Simulation summary

At the LAK level, orthorhombic Mg3FeSi2O8 (Pmc21, orthorhombic) (remark: doubtful: it includes the strain energy of another functional's geometry) shows a formation enthalpy of -2.88 eV/atom.
According to GGA-PBEsol, tetragonal ZrTiCoSi2 (I-4m2, tetragonal) has a formation enthalpy of -0.66 eV/atom.
According to PBE+D3, normal spinel Mg2SnO4 has a formation enthalpy of -2.33 eV/atom.
At the r²SCAN level, monoclinic Ta4Nb2N3 (C2/m, monoclinic) shows a formation enthalpy of -1.06 eV/atom.
According to DFT-LDA, δ′-Ti2N (remark: doubtful: it includes the strain energy of another functional's geometry) has a formation enthalpy of -1.62 eV/atom. Experimentally, Ti2N (P42/mnm) has a formation enthalpy of -1.373 eV/atom (handbook value quoted as experimental).
According to GGA-PBE, Ti2TaNi3Ge3 (Amm2) has a formation enthalpy of -0.52 eV/atom.
At the PBE+D3(BJ) level, Bi3SbTe6 (Cm) shows a formation enthalpy of -0.20 eV/atom.
At the GGA-PBEsol level, K3TaNb2O9 (Cmmm) shows a formation enthalpy of -2.66 eV/atom.
According to r2SCAN+rVV10, rhombohedral Ta4NbC5 (R-3m, rhombohedral) has a formation enthalpy of -0.73 eV/atom.
According to GGA-PBE, Mg2CdZnO4 (Cm) has a formation enthalpy of -1.89 eV/atom.
According to r²SCAN, monoclinic Sn3Ag4In5 (Cm, monoclinic) has a formation enthalpy of 0.03 eV/atom.
At the MACE-MPA-0 (machine-learned potential) level, cubic TlAg3 (Fm-3m, cubic) shows a formation enthalpy of 0.10 eV/atom.
According to SevenNet-0 (machine-learned potential), orthorhombic HfZrGe2O8 (C222, orthorhombic) has a formation enthalpy of -2.46 eV/atom.
At the DFT-LDA level, rhombohedral Fe3Co2 (R-3m, rhombohedral) shows a formation enthalpy of 0.04 eV/atom.
According to PBE+D3(BJ), a sheet of CuInP2Se6 (P-31c) (1 layer) has a formation enthalpy of -0.11 eV/atom.
According to PET-OMat-S (machine-learned potential), monoclinic ScIn2GaAl2N6 (Cm, monoclinic) has a formation enthalpy of -0.78 eV/atom.
At the GGA-PBE level, monoclinic Al3PAs2 (Cc, monoclinic) (remark: doubtful: it includes the strain energy of another functional's geometry) shows a formation enthalpy of -0.54 eV/atom.
At the DFT-LDA level, rhombohedral InGa2Al2As5 (R3m, rhombohedral) shows a formation enthalpy of -0.34 eV/atom.
According to GGA-PBEsol, trigonal Ir2AlSi2 (P-3m1, trigonal) has a formation enthalpy of -0.65 eV/atom.
At the r²SCAN level, Sn2Ge2HfSi3O16 (Pmm2) shows a formation enthalpy of -2.33 eV/atom.
At the r2SCAN+rVV10 level, 2H ε-GaSe (remark: doubtful: it includes the strain energy of another functional's geometry) shows a formation enthalpy of -0.67 eV/atom. As measured, it has a formation enthalpy of -159 kJ/mol (298 K).
According to SevenNet-l3i5+D3(BJ) (machine-learned potential), wurtzite GaP has a formation enthalpy of -0.39 eV/atom. Measurements on GaP (zincblende, F-43m) find a formation enthalpy of -100.4 kJ/mol (298.15 K).
At the PBE+D3 level, tetragonal In3Ga2P5 (I-4m2, tetragonal) (remark: doubtful: it includes the strain energy of another functional's geometry) shows a formation enthalpy of -0.33 eV/atom.
At the DFT-LDA level, monoclinic MgCdZn2S4 (Cm, monoclinic) shows a formation enthalpy of -0.97 eV/atom.